DFT-PBEsol gives the (110) surface of BeTe (F-43m) (7.9 Å film) an ionization potential of 5.33 eV.

AM05 predicts that the (010) surface plane of alumotantite (aluminum orthotantalate) (slab thickness = 11.3 Å) has an ionization potential of 6.91 eV.

rev-vdW-DF2 gives a two-dimensional (2D) nanosheet of GeSb2Se4 (remark: doubtful) an ionization potential of 5.01 eV.

PBEsol+D3(BJ) predicts that the (110) surface plane of CdTe (cadmium(II) telluride) (slab thickness = 4.7 Å) has an ionization potential of 5.48 eV. In the lab, the (110) surface of CdTe (F-43m) shows an ionisation energy of 5.8 eV ((110) face).

RPBE predicts that a two-dimensional (2D) nanosheet of Pt4Te3SSe4 (remark: doubtful) has an ionization potential of 4.92 eV.

revPBE+D3(BJ) predicts that the (10-10) surface plane of Mg4PBr5 (P-62m) (slab thickness = 6.8 Å) has an ionization potential of 6.00 eV.

DFT-PBE predicts that the (100) surface plane of SnMg2SiN4 (I-4) (slab thickness = 4.7 Å) has an ionization potential of 4.38 eV.

DFT (LDA) predicts that the (001) surface plane of rock-salt lithium iodide (slab thickness = 11.8 Å) has an ionization potential of 6.21 eV. When LiI (Fm-3m) is measured, the ionisation energy is 7.3 eV (photoemission threshold).

DFT-PBEsol predicts that the (101) surface of Bi2O2Se (I4/mmm) (11.1 Å film) has an ionization potential of 4.61 eV. When Bi2O2Se (I4/mmm) is measured, the ionisation energy is 5.1 eV (n-type, valence band level).

DFT (LDA) predicts that a sheet of BN (P-6m2) (2 layers) (remark: doubtful) has an ionization potential of 6.14 eV.

SCAN predicts that the (001) surface plane of rock-salt lead monoselenide (slab thickness = 15.4 Å) has an ionization potential of 4.63 eV.

WC gives a two-dimensional (2D) nanosheet of MoW2S4Se2 an ionization potential of 5.63 eV.